Rb2Se [Pnma, orthorhombic] | hybrid DFT (HSE06) | calculated direct gap Eg^dir: 2.64 eV
NaAsSe2 [Pm, monoclinic] | hybrid DFT (HSE06) | calculated direct gap Eg^dir: 0.73 eV [experimental value: NaAsSe2 (gamma, monoclinic Pc): band gap = 1.87 eV (powder, 300 K, diffuse reflectance)]
MgIn2O4 [Imma, orthorhombic] | hybrid DFT (HSE06) | calculated direct gap Eg^dir: 3.01 eV | D_calc: 6.04 g/cm³ | energy above the lowest-energy combination of other phases: 23 meV/atom
Cs2BiNb5O15 [P4bm] | hybrid DFT (HSE06) | calculated direct gap Eg^dir: 4.64 eV | calculated energy gap including spin-orbit interaction: 4.53 eV | D_calc: 5.90 g/cm³ | energy above the lowest-energy combination of other phases: 24 meV/atom
Sn(OH)Cl [C2/m, monoclinic] | hybrid DFT (HSE06) | calculated direct gap Eg^dir: 3.28 eV
Ni2CoTeO6 [R3, rhombohedral] | r2SCAN+U | calculated direct gap Eg^dir: 2.31 eV
KBa2H2I3 [I4mm] | hybrid DFT (HSE06) | calculated direct gap Eg^dir: 4.10 eV
Sr2BiNbO6 [Pc, monoclinic] | DFT (r2SCAN) | calculated direct gap Eg^dir: 2.70 eV
GeBrCl [Pnma] | hybrid DFT (HSE06) | calculated direct gap Eg^dir: 3.35 eV
CdAlF5 [Immm, orthorhombic] | hybrid DFT (HSE06) | calculated direct gap Eg^dir: 7.34 eV
K2AuSb [Cmcm] | hybrid DFT (HSE06) | calculated direct gap Eg^dir: 1.59 eV
NbCO4 [Cmm2, orthorhombic] | DFT-PBE | calculated direct gap Eg^dir: 2.78 eV
SnSiO3 [R-3, rhombohedral] | hybrid DFT (HSE06) | calculated direct gap Eg^dir: 4.36 eV | D_calc: 4.33 g/cm³
Li6MgO4 [P42/nmc, tetragonal] | hybrid DFT (HSE06) | calculated direct gap Eg^dir: 6.32 eV
Cs4MoO5 [C2, monoclinic] | DFT (r2SCAN) | calculated direct gap Eg^dir: 3.54 eV
C2HN3 [Cc, monoclinic] | hybrid DFT (HSE06) | calculated direct gap Eg^dir: 5.38 eV
Th2PON [I-4m2, tetragonal] | hybrid DFT (HSE06) | calculated direct gap Eg^dir: 1.46 eV | D_calc: 9.26 g/cm³ | energy above the lowest-energy combination of other phases: 87 meV/atom
B4N4H3F3 [R3, rhombohedral] | hybrid DFT (HSE06) | calculated direct gap Eg^dir: 6.15 eV
BaAgSb [P63/mmc] | hybrid DFT (HSE06) | calculated direct gap Eg^dir: 1.03 eV
KOCN [R3m, rhombohedral] | hybrid DFT (HSE06) | calculated direct gap Eg^dir: 6.05 eV
GaAsO4 [Cmcm, orthorhombic] | hybrid DFT (HSE06) | calculated direct gap Eg^dir: 4.17 eV | D_calc: 5.12 g/cm³ [experimental value: GaAsO4 (hexagonal, P3121): density = 4.2 g/cm³ (calculated from X-ray cell)]
RbNaPb2O3 [R32, rhombohedral] | hybrid DFT (HSE06) | calculated direct gap Eg^dir: 3.09 eV | D_calc: 6.11 g/cm³ | energy above the lowest-energy combination of other phases: 6 meV/atom
rock-salt AgCl | hybrid DFT (HSE06) | calculated direct gap Eg^dir: 4.53 eV [experimental value: smallest direct gap = 5.1 eV (roughly, at an unstated temperature, from the absorption edge)]
CsAlCl4 [Pnma] | hybrid DFT (HSE06) | calculated direct gap Eg^dir: 6.98 eV